When B4PAsBiSb (Pm, monoclinic) is calculated with DFT-PBEsol, the calculated minimum vertical band gap is 0.310 eV.
When ordered Cd0.5Hg0.5SiP2 (I-4, tetragonal) (on the lattice of MgHgSi2P4) is calculated with DFT (LDA), the calculated minimum vertical band gap is 1.186 eV.
When IrMg2Ca (Cmcm, orthorhombic) (+1% biaxial strain in the (001) plane) is calculated with hybrid DFT (HSE06), the density of states within about 0.2 eV of the Fermi energy is 0.333 states/eV per atom.
When a sheet of ScSbSe3 (-0.8% biaxial strain in its plane) is calculated with DFT (r2SCAN), the hole conductivity effective mass (directional harmonic mean) is 0.415 m₀, the strain energy is 1.287 meV per atom and the mean in-plane stress (σ_xx + σ_yy)/2 (negative in compression) is -0.871 N/m.
We ran DFT-PBEsol on Al2NiAg (Pmma, orthorhombic) and found that its density of states within about 0.2 eV of the Fermi energy is 0.304 states/eV per atom.
When Al2CuPS2 (I-4m2, tetragonal) is calculated with PET-MAD-S 1.6+D3(BJ) (machine-learned potential) (remark: without LO-TO splitting), the maximum zone-center phonon frequency (no LO-TO splitting) is 464 cm^-1.
We ran SevenNet-0 (machine-learned potential) on IrKSe2 (P-3m1, trigonal) and found that its elastic constant C44 is 16.08 GPa, its ν (Hill average) is 0.317, its polycrystalline P-wave velocity is 3.515 km s⁻¹, its polycrystalline shear wave velocity is 1.820 km s⁻¹ and its Debye temperature derived from elastic moduli is 209.5 K.
When rock-salt HgO (started as I4/mmm) is calculated with MS-PBEl, the density of states within about 0.2 eV of the Fermi energy is 0.400 states/eV per atom, the Fermi-surface average of v_F is 3.103 10⁵ m/s and the energy relative to the rock-salt phase is 0.00 meV per atom.
When Zn4Ni2ScY5 (C2/m, monoclinic) (+1% biaxial strain in the (001) plane) is calculated with r2SCAN+rVV10+SOC, the density of states within about 0.4 eV of the Fermi energy is 0.643 states/eV per atom.
We ran SevenNet-0+D3(BJ) (machine-learned potential) on C5H10F6N2O4S2 (P21/c, monoclinic) and found that its V/N is 10.4 Å³/atom. In the lab, C5H10F6N2O4S2 (P21/c) shows a volume of 11.18 Å³/atom (133 K, diffraction).
When HfTiS2Se2 (P2/m) is calculated with r2SCAN+D3(BJ), the compression modulus is 39 GPa.
When V7Ta (I4/mmm, tetragonal) is calculated with DFT-PBEsol, the theoretical density is 8.221 g/cc, the average nearest-neighbor distance is 2.576 angstrom, the length of lattice vector a is 4.248 angstrom, the lattice parameter c is 12.03 angstrom and the mean bond length between the V site and its 8 nearest neighbours is 2.599 angstrom.
When RhMn3Ti4 (P4/mmm, tetragonal) (-4.5% uniaxial strain along [110], other dimensions held) is calculated with DFT (r2SCAN) (remark: doubtful: the average over energy may be far from the value at the Fermi level itself, and can even change the other way), the density of states within about 0.2 eV of the Fermi energy is 0.762 states/eV per atom.
When PtRhScMg (P-42m, tetragonal) is calculated with DFT (r2SCAN), the E_form is -1.01 eV/atom.
We ran SevenNet-0 (machine-learned potential) on Rb2NbBr2I4 (C2/m) (+1.5% uniaxial strain along [100]) and found that its V/N is 42.5 Å³/atom.
We ran EAM (force field) on Pt2Au3 (R-3m) (at 8 GPa) and found that its V/N is 16.5 Å³/atom.